Computed values

We ran r2SCAN+rVV10 on ScCd₃AlO₆ in R3m (at 8 GPa) and found that its calculated smallest direct gap is 1.127 eV.

We ran DFT-HSE06 on SrSnP₂O₈ in C2/m and found that its calculated smallest direct gap is 5.968 eV.

When HfTi₂SiO₈ in Cmm2 is calculated with DFT-HSE06, the calculated smallest direct gap is 3.410 eV.

When RbCu2VS4 in Ama2 (+2.25% shear strain between [100] and [010]) is calculated with DFT-HSE06, the calculated smallest direct gap is 2.271 eV, the energy relative to the unstrained cell is 0.223 meV/atom and the shear stress is 0.137 GPa. Experimentally, unstrained RbCu2VS4 (Ama2) has a band gap of 1.45 eV (optical measurement).

We ran TM on Ac₂YTl₃Te₆ in C2/m (+2% biaxial strain in the (010) plane) and found that its calculated smallest direct gap is 1.687 eV.

When Ag3PSe4 in P-43m is calculated with DFT-HSE06 (remark: doubtful), the calculated smallest direct gap is 1.350 eV.

We ran MGGAC on RaCd₂As₂ in P3̄m1 and found that its calculated smallest direct gap is 1.125 eV.

When MgCd₂Zn₃Te₆ in P3m1 is calculated with GW (G0W0@r2SCAN), the calculated smallest direct gap is 1.989 eV.

When CsNaSe in P4/nmm is calculated with DFT-PBEsol, the calculated smallest direct gap is 2.231 eV.

We ran RS-DDH on Ca₃BAsO₃ in P6₃/mmc and found that its calculated smallest direct gap is 3.513 eV.

When Ba2La2Ag2SeS5 in Cm (on the lattice of Sr2La2Ag2SeS5) is calculated with DFT-PBEsol, the calculated smallest direct gap is 0.891 eV.

When gallium arsenide is calculated with SCAN, the calculated smallest direct gap is 0.753 eV. In experiments on it, the band gap is 1.4 eV (zincblende).